Within DFT (r2SCAN), Rh$_{4}$SiB (space group C2/c, no. 15) is found to have an absorption cross section per particle volume (C$_{abs}$/V) for a small sphere immersed in water, 400 to 700 nm of 19 μm²/μm³ and an absorption cross section per particle volume (C$_{abs}$/V) for a small sphere immersed in water, 700 to 1350 nm of 4.2 μm²/μm³.
NaAgAl$_{2}$S$_{4}$ (space group I-42m, no. 121) was studied in DFT (r2SCAN), where its occupation n_4d per Ag atom equals 9.9, its occupied Ag 4d band centre relative to the VBM equals -2.76 eV, its occupation n_3p per Al atom equals 1.6, its occupation n_3p per S atom equals 4.9 and its occupied S 3p band centre relative to the VBM equals -2.58 eV.
As measured, Er4I5 (C2/m) has a volume of 34.12 Å³/atom (diffraction). Within r2SCAN+rVV10, Er$_{4}$I$_{5}$ (space group C2/m, no. 12) is found to have a volume of 33.1 A^3/atom.
Within DFT (r2SCAN), MgIrPdZn (space group Pmmm, no. 47) is found to have an absorption cross section per particle volume (C$_{abs}$/V) for a small sphere immersed in water, 400 to 700 nm of 18 μm²/μm³ and an absorption cross section per particle volume (C$_{abs}$/V) for a small sphere immersed in water, 700 to 1350 nm of 5.0 μm²/μm³.
La$_{3}$RhSi$_{3}$ (space group C2/m, no. 12) was studied in DFT (r2SCAN), where its computed VBM–CBM gap equals 0.00 eV.
Ca$_{2}$MnCl$_{6}$ (space group Pnnm, no. 58) was studied in hybrid DFT (HSE06), where its computed VBM–CBM gap equals 5.53 eV.
TiAsTe$_{4}$ (space group C2/m, no. 12) was studied in r2SCAN+rVV10 (remark: metallic, and in good metals electrons carry most of the heat), where its bulk/shear modulus ratio equals 2.16, its longitudinal speed of sound equals 3.06 km s⁻¹, its v$_{t}$ equals 1.64 km s⁻¹, its average elastic wave velocity v$_{m}$ equals 1.83 km s⁻¹, its Debye temperature θ$_{D}$ equals 179 K and its κ$_{L}$,min equals 0.38 W m⁻¹ K⁻¹.
Within DFT (r2SCAN), GdFe$_{5}$P$_{3}$ (space group Pnma, no. 62) is found to have a Gd 5d partial density of states at the Fermi level per eV per Gd atom of 0.29, a Gd 4f partial density of states at the Fermi level per eV per Gd atom of 0.052, a Fe 3d partial density of states at the Fermi level per eV per Fe atom of 0.63 and a P 3p partial density of states at the Fermi level per eV per P atom of 0.15.
Within r2SCAN+rVV10, La$_{3}$BiS$_{6}$ (space group R-3, no. 148) is found to have a formation energy of -1.95 eV atom⁻¹.
Sr$_{2}$CuSn$_{3}$ (space group Fmmm, no. 69) was studied in DFT (r2SCAN) (remark: metallic, and in good metals electrons carry most of the heat), where its bulk/shear modulus ratio equals 1.53, its longitudinal speed of sound equals 3.88 km s⁻¹, its v$_{t}$ equals 2.29 km s⁻¹, its average elastic wave velocity v$_{m}$ equals 2.54 km s⁻¹, its Debye temperature θ$_{D}$ equals 244 K and its κ$_{L}$,min equals 0.49 W m⁻¹ K⁻¹.
TiI₂Cl (space group Cmcm) was studied in r2SCAN+U+rVV10, where its net magnetization equals 0.00 μB per atom.
Within r2SCAN+rVV10, C$_{14}$H$_{10}$ClNO$_{2}$ (space group Cc, no. 9) is found to have a m$_{n}$* at 3° to the bc-plane normal of 6.2 mₑ and a m$_{e}$* at 3° from c of 35 mₑ.
Na$_{2}$MnBr$_{6}$ (space group P2$_{1}$/c, no. 14) was studied in r2SCAN+U+rVV10, where its electron effective mass equals 1.80 mₑ.
Hf$_{3}$Zr$_{2}$Sn (space group Cmmm, no. 65) was studied in DFT (r2SCAN), where its occupation n_5p per Sn atom equals 3.1 and its centre of gravity of the occupied Sn 5p states with respect to the Fermi energy equals -3.02 eV.
LaCrSbO$_{6}$ (space group Cc, no. 9) was studied in r2SCAN+U, where its occupation n_5d per La atom equals 1.0, its occupied La 5d band centre relative to the VBM equals -3.09 eV, its occupation n_4f per La atom equals 0.2, its occupied La 4f band centre relative to the VBM equals -2.04 eV, its occupation n_3d per Cr atom equals 3.9 and its occupied Cr 3d band centre relative to the VBM equals -2.81 eV.
Within DFT (r2SCAN), LaCu$_{2}$Sb$_{2}$ (space group Cmcm, no. 63) is found to have a computed VBM–CBM gap of 0.00 eV.
SrLaSe2 (space group R-3m) was studied in r2SCAN+rVV10, where its reflectivity for light of wavelength 450 nm equals 10 %, its reflectivity for light of wavelength 550 nm equals 11 %, its reflectivity for light of wavelength 633 nm equals 17 % and its reflectivity for light of wavelength 650 nm equals 18 %.
YAgTe$_{2}$ (space group Amm2, no. 38) was studied in r2SCAN+rVV10, where its absorption cross section per particle volume (C$_{abs}$/V) for a small sphere immersed in water, 400 to 700 nm equals 11 μm²/μm³ and its absorption cross section per particle volume (C$_{abs}$/V) for a small sphere immersed in water, 700 to 1350 nm equals 3.7 μm²/μm³.
BaAg$_{2}$SnS$_{4}$ (space group I222, no. 23) was studied in DFT (r2SCAN), where its density-of-states mass of conduction electrons equals 0.33 mₑ, its effective density of states in the conduction band at 300 K equals 4.9e+18 cm^-3, its CB1–CB2 separation equals 1.55 eV, its m$_{h}$ equals 0.49 mₑ, its valence band DOS mass equals 0.50 mₑ and its effective density of states in the valence band at 300 K equals 9e+18 cm^-3.
Within DFT (r2SCAN), Cu$_{3}$Al (space group Pmmm, no. 47) is found to have an unscreened plasma frequency of 8.55 eV, an RMS Fermi velocity of 11.2 ×10⁵ m/s, a ρ$_{0λ}$ product of 7.70 ×10⁻¹⁶ Ω m², a smallest intraband plasma frequency of 8.35 eV, a maximum plasma energy ħω_p of 8.92 eV and a resistivity–mean free path product along the best axis of 7.26 ×10⁻¹⁶ Ω m².
PaFeAsN (space group P4/nmm, no. 129) was studied in DFT (r2SCAN), where its absorption cross section per particle volume (C$_{abs}$/V) for a small sphere immersed in water, 400 to 700 nm equals 14 μm²/μm³ and its absorption cross section per particle volume (C$_{abs}$/V) for a small sphere immersed in water, 700 to 1350 nm equals 4.0 μm²/μm³.
NbRuZn$_{4}$ (space group F-43m, no. 216) was studied in DFT (r2SCAN), where its Nb 4d partial density of states at the Fermi level per eV per Nb atom equals 1.88, its Ru 4d partial density of states at the Fermi level per eV per Ru atom equals 0.54 and its Zn 3d partial density of states at the Fermi level per eV per Zn atom equals 0.018.
Within r2SCAN+rVV10, PdAu$_{2}$Te$_{6}$ (space group P-31m, no. 162) is found to have an average atomic basin volume of palladium from Bader analysis of 18.2 Å³, an average atomic basin volume of gold from Bader analysis of 22.5 Å³ and an average atomic basin volume of tellurium from Bader analysis of 27.5 Å³.
C14H14N8S4 (space group P21/c) was studied in r2SCAN+rVV10, where its average atomic basin volume of carbon from Bader analysis equals 9.3 Å³, its average atomic basin volume of hydrogen from Bader analysis equals 4.7 Å³, its average atomic basin volume of nitrogen from Bader analysis equals 14.5 Å³ and its average atomic basin volume of sulfur from Bader analysis equals 29.5 Å³.